DFT results

## ScHf2Fe4Ge4 [Immm, no. 71]
r²SCAN results
net magnetization: 0.00 μ_B/atom

## double perovskite Ca2FeReO6
r2SCAN+U results
Fe magnetic moment: 3.44 μB
Re magnetic moment: -0.43 μB
experiment: ordered moment = 4.2 μB (monoclinic double perovskite, low-temperature phase 2, for Fe, 2 K, neutron powder diffraction), ordered moment = -0.81 μB (monoclinic double perovskite, low-temperature phase 1, for Re, 2 K, neutron powder diffraction)

## CdMo6S8 [R-3, no. 148]
r²SCAN results
L*: 71
CIE a*: 6
colour coordinate b*: -3
C*: 6

## Sr2Ag5In5 [Pmmm, no. 47]
r²SCAN results
hyperbolic spectral bandwidth Δ(ħω): 0.00 eV
average interband dielectric loss factor ε″ over the 800–2500 nm band: 28

## LiFe2Br6 [C2/c, no. 15]
HSE06 results
calculated minimum direct energy gap: 1.96 eV

## CaLa2NpN4 [Fmm2, no. 42]
r2SCAN shifted to the HSE06 gap results
long-wavelength index of refraction: 2.92
electronic dielectric constant: 8.55
refractive index at 589 nm: 2.75
static electronic birefringence: 0.074
589 nm birefringence: 0.298
E_onset (direct absorption, α = 1/μm): 1.34 eV

## ScTi3 [P63/mmc]
r²SCAN results
interband part of Im ε(ω) at a photon energy of 3 eV: 15
interband part of Im ε(ω) at a photon energy of 5 eV: 5.8

## Sc4NCl5 [C2/m, no. 12]
r²SCAN results
mean atomic volume: 19.2 Å^3/atom

## Sc2InIrO8 [Cmmm]
r²SCAN results
percentage of solar radiation absorbed by an opaque slab: 67 %
visible transmittance T_vis at a film thickness of 10 nm: 52 %
hyperbolic spectral bandwidth Δ(ħω): 0.00 eV
average interband dielectric loss factor ε″ over the 800–2500 nm band: 7.4

## WPd12Zn3 [P4/mmm, no. 123]
r²SCAN results
optical absorption per unit volume of a small spherical particle in water between 400 and 700 nm: 13 μm²/μm³
optical absorption per unit volume of a small spherical particle in water between 700 and 1350 nm: 3.3 μm²/μm³

## ZnCl6 [P-1, no. 2]
r2SCAN+rVV10 results
energy above the hull (EAH): 53 meV atom⁻¹
cohesive energy (E_coh): 2.04 eV per atom
ρ: 2.80 g cm⁻³

## LaTiO3 [R-3c]
r2SCAN+U shifted to the HSE06 gap results
calculated absorption edge offset above Eg: 0.52 eV
E_onset (direct absorption, α = 10/μm): 2.47 eV
direct contribution to the absorption coefficient at 589 nm: 0.00 per μm
ideal solar conversion efficiency of a 0.5 micron thick PV cell without phonon-assisted absorption: 9.6 %